Computed values

At the HSE06 hybrid DFT level, LiScSe2 (R3m, #160) shows a calculated band gap of 2.62 eV.
At the r²SCAN+D3(BJ)-ATM level, the (100) surface of TiIrO4 (Cmmm) (9.5 Å film) shows a calculated band gap of 0.00 eV.
According to HSE06 hybrid DFT, Al3P2As (Cm, #8) has a calculated band gap of 2.53 eV.
At the DFT (PBE) level, a (100)-oriented Cd3SSe2 surface (Imm2, #44) (4.3 Å film) shows a calculated band gap of 1.96 eV.
At the DFT (PBE) level, a (110)-oriented Mo2CoNi surface (Pmmm, #47) (6.5 Å film) shows a calculated band gap of 0.00 eV.
At the DFT (PBE) level, a two-dimensional structure of Mo2SSe3 (P2/m, #10) (1 layer) shows a calculated band gap of 1.59 eV.
When WSSe (R3m) is measured, the optical gap is 1.77 eV (film, 1 layer, 295 K, micro-photoluminescence peak). At the HSEsol level, a two-dimensional structure of WSSe (R3m, #160) (2 layers) shows a calculated band gap of 1.46 eV.
According to HSE06@PBE, a (100)-oriented Nb2CO2Se surface (P21, #4) (5.4 Å film) has a calculated band gap of 1.93 eV.
Measurements on bulk Si3N4 (amorphous) find a band gap of 5.0 eV (approximate value). According to DFT-LDA, the (0001) surface of β-Si3N4 (P63/m) (7.3 Å film) has a calculated band gap of 1.87 eV.
According to HSE06@PBE, a (10-10)-oriented Al5GaN6 surface (P31m, #157) (4.7 Å film) has a calculated band gap of 3.16 eV.
At the DFT (PBEsol) level, a (11-20) thin film of ScYN2 (about 8 Å thick, with Al for the outermost Sc) shows a calculated band gap of 1.50 eV.
According to PBE+SOC, SnSiGe2 (P-4m2) has a calculated band gap of 0.00 eV.
According to optB88-vdW, Mg2Hg2Se2TeS (Pm) has a calculated band gap of 0.00 eV.
According to PBE0@PBE, a (010)-oriented Zn2SSe surface (Pmc21, #26) (20.2 Å film) (remark: doubtful: differences from other cells or methods may come from unequal k-meshes, smearings or other settings) has a calculated band gap of 3.50 eV.
In experiments on bulk GaN (cubic, F-43m), the band gap is 3.3 eV. According to r2SCAN meta-GGA, a (110)-oriented beta-GaN surface (7.9 Å film) has a calculated band gap of 2.02 eV.
At the HSE03 level, a two-dimensional structure of GaTe shows a calculated band gap of 2.03 eV.
According to r2SCAN meta-GGA, Ti4CoIr3Sb4 (P-43m, #215) has a calculated band gap of 1.13 eV.
According to vdW-DF-cx, sinoite (Si2N2O) has a calculated band gap of 4.91 eV.
In the lab, bulk Te (P3221) shows a band gap of 0.33 eV. At the DFT (PBE) level, a (0001)-oriented trigonal Te surface (15.9 Å film) shows a calculated band gap of 0.00 eV.
According to LDA (VWN), a sheet of Si5C3 has a calculated band gap of 1.31 eV.
At the DFT (PBE) level, a (110)-oriented TiCo2Hg surface (Fm-3m, #225) (4.3 Å film) shows a calculated band gap of 0.00 eV.
At the r2SCAN meta-GGA level, a (010)-oriented CoV2Se4 surface (C2/m, #12) (8.3 Å film) shows a calculated band gap of 0.00 eV.
According to HSEsol, diamond-cubic Ge (Fd-3m, #227) (remark: doubtful: the result may owe much to the strain of another method's geometry) has a calculated band gap of 0.23 eV.
According to DFT (PBEsol), Fe3CoNi4B4 (Amm2, #38) has a calculated band gap of 0.00 eV.
Measurements on bulk V2AlC (MAX phase, P63/mmc) find a band gap of 0 eV (a metal, no gap). At the DFT-LDA level, a (10-10)-oriented V2AlC MAX phase surface (12.6 Å film) shows a calculated band gap of 0.00 eV.
As measured, Mo0.5W0.5Se2 (monolayer, P63/mmc) has an optical gap of 1.65 eV (monolayer, 12 K, photoluminescence). According to DFT-LDA, a two-dimensional structure of WMoSe4 (C2/m, #12) (1 layer) has a calculated band gap of 1.53 eV.
At the r²SCAN+rVV10 level, Cd3MgZn2Te6 (P31m) shows a calculated band gap of 1.67 eV.
According to DFT (PBE), Ba2TiNbS6 (P-3m1) has a calculated band gap of 0.00 eV.
According to GW (G0W0 from PBEsol), Cs2Li2BrCl3 (P-4m2, #115) has a calculated band gap of 6.88 eV.
When WSi2 (hexagonal, P6222) is measured, the band gap is 0.4 eV (film, thermal gap from intrinsic region above 800 K, metastable phase, sheet resistivity vs temperature). At the rev-vdW-DF2 level, a (001)-oriented tetragonal WSi2 surface (15.7 Å film) shows a calculated band gap of 0.00 eV.
As measured, In0.5Ga0.5N (alloy, wurtzite, P63mc) has a band gap of 1.75 eV (film, 295 K, optical absorption). At the DFT (PBE) level, the (11-20) surface of InGaN2 (R3m) (8.5 Å film) shows a calculated band gap of 0.59 eV.
When Al0.5In0.5P (alloy, F-43m) is measured, the smallest direct gap is 2.69 eV (film, 5 K). According to PBE+D3, the (11-20) surface of CuPt-ordered InAlP2 (R3m) (6.1 Å film) has a calculated band gap of 0.62 eV.